Calculated properties

CuInTe2 (copper indium telluride) in No. 122, under +3.6% shear between [110] and [001] by HSE06 → calculated direct gap Eg,dir 0.945 eV, strain energy 3.637 meV per atom, shear stress 1.057 GPa [experiment: unstrained CuInTe2 (I-42d): band gap = 1.06 eV]
MgCN2 (magnesium cyanamide) in No. 122 by r2SCAN → calculated direct gap Eg,dir 4.877 eV
Sr4As2ClBr in P2/m, -1% biaxial strain in the (100) plane by r2SCAN+D4 → calculated direct gap Eg,dir 1.653 eV
Ba2Ag2SeTeF2 in No. 99, +3% equibiaxial strain in (100) by WC → calculated direct gap Eg,dir 0.907 eV
Ga6As5Sb in No. 115, at the lattice parameters of Al6As5Sb by r2SCAN → calculated direct gap Eg,dir 0.559 eV
Al3GaP2As2 in No. 38, -0.8% axial strain in the [100] direction by PBEsol → calculated direct gap Eg,dir 1.321 eV
Pt2P3N in No. 4 by PBE0 → calculated direct gap Eg,dir 2.040 eV
BN in F-43m, +3% shear strain between [110] and [001] by HSE06 → calculated direct gap Eg,dir 9.949 eV [experiment: BN (hexagonal (layered), P63/mmc): smallest direct gap = 6.42 eV (film, 300 K, photocurrent excitation spectroscopy)]
InAl2Te3 in No. 12 by DD-r2SCANH → calculated direct gap Eg,dir 2.438 eV
SiP (silicon phosphide) in No. 164 by rMGGAC → calculated direct gap Eg,dir 2.497 eV [experiment: SiP (Cmc21): band gap = 1.71 eV]
AlB3P4 in No. 8, +1.6% biaxial strain in (010), no Poisson relaxation by M06-SX → calculated direct gap Eg,dir 1.526 eV
Pb4S2SeTe in R3m by LDA → calculated direct gap Eg,dir 0.270 eV
MgZn2O3 in No. 139, -1.6% equibiaxial strain in (001) by B1WC → calculated direct gap Eg,dir 4.225 eV [experiment: MgZn2O3 (alloy, P63mc): band gap = 3.99 eV (film, optical transmission)]
CuCdAlS3 in No. 8 by HSE06 → calculated direct gap Eg,dir 1.964 eV, hole effective mass (harmonic mean over directions) 0.870 m_e
CsScSe2 in R3m by N12 → calculated direct gap Eg,dir 1.736 eV
Sn2Pb3Se2Te3 in No. 160 by HSE06 → calculated direct gap Eg,dir 0.616 eV
CdInPS in No. 160, -2.4% axial strain in the [0001] direction by PBEsol0 → calculated direct gap Eg,dir 2.182 eV
smithsonite (zinc carbonate), at 3 GPa by DD-RSH-CAM → calculated direct gap Eg,dir 9.367 eV
La3Se2SF3 in No. 155, at the lattice parameters of Y3Se2SF3 by DSH+SOC → calculated direct gap Eg,dir 2.159 eV
Ga7PAs4Sb2 in No. 160 by r2SCAN (remark: doubtful: the gap is so narrow that the bands may be crossed or inverted) → calculated direct gap Eg,dir 0.039 eV
Li2PtO2 in No. 71, at the lattice parameters of Li2NiO2 by HSE06 → calculated direct gap Eg,dir 3.052 eV
Ba2AuSb in Fm-3m, +4.5% biaxial strain in the (001) plane by rSCAN → calculated direct gap Eg,dir 1.110 eV
Ca3Al2Te6 in No. 146 by HSE06 → calculated direct gap Eg,dir 1.528 eV
MgZnO2 in No. 187, +1.6% axial strain in the [1-100] direction by LDA → calculated direct gap Eg,dir 2.185 eV [experiment: MgZnO2 (alloy, P63mc): band gap = 4.5 eV (film)]
Pb2SSe in I41/amd, at 2 GPa by DSH → calculated direct gap Eg,dir 0.408 eV [experiment: PbS0.5Se0.5 (alloy, Fm-3m) at ambient pressure: band gap = 0.33 eV (300 K)]
Te2Se in No. 160, +2.4% biaxial strain in (0001), no Poisson relaxation by GW (G0W0@HSE06) → calculated direct gap Eg,dir 0.947 eV
KLuSe2 in No. 164, +1% equibiaxial strain in (10-10) by RS-DDH → calculated direct gap Eg,dir 3.763 eV
LuAgOS in No. 67, at the lattice parameters of LuAuOS by PBEsol → calculated direct gap Eg,dir 1.141 eV
Na2Ga2SSe3 in No. 5 by HSE06 → calculated direct gap Eg,dir 3.033 eV
Cs2MgTiTe4 in I-42m by TPSS → calculated direct gap Eg,dir 1.398 eV
ZnAlNO in No. 26 by vdW-DF-cx → calculated direct gap Eg,dir 2.427 eV
3C-SiC in F-43m by HSE06 → calculated direct gap Eg,dir 5.849 eV [experiment: smallest direct gap = 6.0 eV (3C, 298 K)]